First-principles data

According to LDA, VTiO<sub>4</sub> [Cmmm] ((001) plane strained biaxially by +1%) (remark: doubtful: the average over energy may be far from the value at the Fermi level itself, and can even change the other way) has a mean density of states in a window of roughly ±0.2 eV centred on E<sub>F</sub> of 0.481 states/eV per atom. At the PBE level, AlB2-type Ga<sub>2</sub>Ba [P6/mmm] shows a mean density of states in a window of roughly ±0.2 eV centred on E<sub>F</sub> of 0.673 states/eV per atom and an avg. Fermi velocity v<sub>F</sub> of 3.160 10⁵ m/s. At the optB88-vdW level, CuO [P42/mmc] shows a mean density of states in a window of roughly ±0.2 eV centred on E<sub>F</sub> of 0.551 states/eV per atom and an avg. Fermi velocity v<sub>F</sub> of 2.988 10⁵ m/s. In the lab, Ni (Fm-3m) at ambient pressure shows an ordered moment of 0.62 μB (for Ni, neutron scattering). At the AM05 level, nickel [I4/mmm] (P = 4 GPa) shows a mean density of states in a window of roughly ±0.2 eV centred on E<sub>F</sub> of 1.454 states/eV per atom, an avg. Fermi velocity v<sub>F</sub> of 3.094 10⁵ m/s, a spin polarization near the Fermi level of -66.27 % and a maximum spin magnetic moment on a single atom of 0.586 μ_B.